DFT results

DFT-PBE run on rutile MnF2 (space group P42/mnm) (remark: without LO-TO splitting) finished: highest phonon wavenumber at q = 0 (without LO–TO splitting) = 436 1/cm; vs measured: highest zone-centre phonon 476 cm⁻¹ (rutile, single crystal, 298 K, B2g, highest Raman-active mode; infrared modes not listed, Raman scattering)
r²SCAN+rVV10 run on anosovite-type tantalum(V) nitride (remark: without LO-TO splitting) finished: highest phonon wavenumber at q = 0 (without LO–TO splitting) = 905 1/cm; vs measured: Ta3N5 (orthorhombic Ta3N5, Cmcm): highest zone-centre phonon 910 cm⁻¹ (film, 300 K, Raman spectroscopy)
BEEF-vdW run on vacancy-ordered double perovskite cesium tin(IV) iodide (remark: without LO-TO splitting) finished: highest phonon wavenumber at q = 0 (without LO–TO splitting) = 144 1/cm
DFT-PBE run on cadmoselite (cadmium selenide) (remark: without LO-TO splitting) finished: highest phonon wavenumber at q = 0 (without LO–TO splitting) = 173 1/cm
optB88-vdW run on zinc-blende ZnSe (space group F-43m) (remark: without LO-TO splitting) finished: highest phonon wavenumber at q = 0 (without LO–TO splitting) = 198 1/cm; vs measured: highest zone-centre phonon 205 cm⁻¹ (zinc blende, powder, 300 K, Raman scattering)
PET-OMAD, harmonic, on a structure that the potential relaxed and DFT didn't run on rock salt rubidium fluoride (space group Fm-3m, no. 225) (remark: without LO-TO splitting) finished: highest phonon wavenumber at q = 0 (without LO–TO splitting) = 147 1/cm; vs measured: highest zone-centre phonon 156 cm⁻¹ (far-infrared reflection)
vdW-DF-cx run on rock-salt EuS (space group Fm-3m) (remark: without LO-TO splitting) finished: highest phonon wavenumber at q = 0 (without LO–TO splitting) = 221 1/cm; vs measured: zone-centre TO phonon 178.4 cm⁻¹ (cubic, IR measurement)
AM05 run on rhombohedral Sn4As3 (space group R-3m, no. 166) (remark: without LO-TO splitting) finished: highest phonon wavenumber at q = 0 (without LO–TO splitting) = 165 1/cm; vs measured: Sn4As3 (R3m): highest zone-centre phonon 178 cm⁻¹ (single crystal, polarized Raman)
r²SCAN+rVV10 run on diamond-cubic Ge (space group Fd-3m) (remark: without LO-TO splitting) finished: highest phonon wavenumber at q = 0 (without LO–TO splitting) = 299 1/cm; vs measured: highest zone-centre phonon 300.6 cm⁻¹ (diamond, Raman)
DFT-PBEsol run on rock salt lanthanum monosulfide (space group Fm-3m, no. 225) (remark: without LO-TO splitting) finished: highest phonon wavenumber at q = 0 (without LO–TO splitting) = 268 1/cm
r²SCAN+D4 run on rhombohedral Sc3CrO6 (space group R-3, no. 148) (remark: without LO-TO splitting) finished: highest phonon wavenumber at q = 0 (without LO–TO splitting) = 703 1/cm
revPBE run on fluorite ceria (remark: without LO-TO splitting) finished: highest phonon wavenumber at q = 0 (without LO–TO splitting) = 408 1/cm; vs measured: highest zone-centre phonon 465 cm⁻¹ (fluorite)
BLYP run on 2H-aluminum nitride (remark: without LO-TO splitting) finished: highest phonon wavenumber at q = 0 (without LO–TO splitting) = 708 1/cm; vs measured: AlN (F-43m): highest zone-centre phonon 646 cm⁻¹ (film, infrared spectroscopic ellipsometry)
PBE+D3 run on cubic HgTe (mercury telluride) (space group F-43m, no. 216) (remark: without LO-TO splitting) finished: highest phonon wavenumber at q = 0 (without LO–TO splitting) = 108 1/cm; vs measured: HgTe (zinc blende, F-43m): highest zone-centre phonon 116 cm⁻¹ (film, 1.5 K, resonant Raman scattering)
vdW-DF3-opt2 run on spinel zinc manganite (remark: without LO-TO splitting) finished: highest phonon wavenumber at q = 0 (without LO–TO splitting) = 649 1/cm; vs measured: highest zone-centre phonon 679 cm⁻¹ (tetragonal spinel, ceramic, 300 K, micro-Raman scattering)
r²SCANh run on wolframite nickel tungstate (remark: without LO-TO splitting) finished: highest phonon wavenumber at q = 0 (without LO–TO splitting) = 906 1/cm; vs measured: highest zone-centre phonon 892 cm⁻¹ (monoclinic wolframite, single crystal, 300 K, polarized Raman scattering)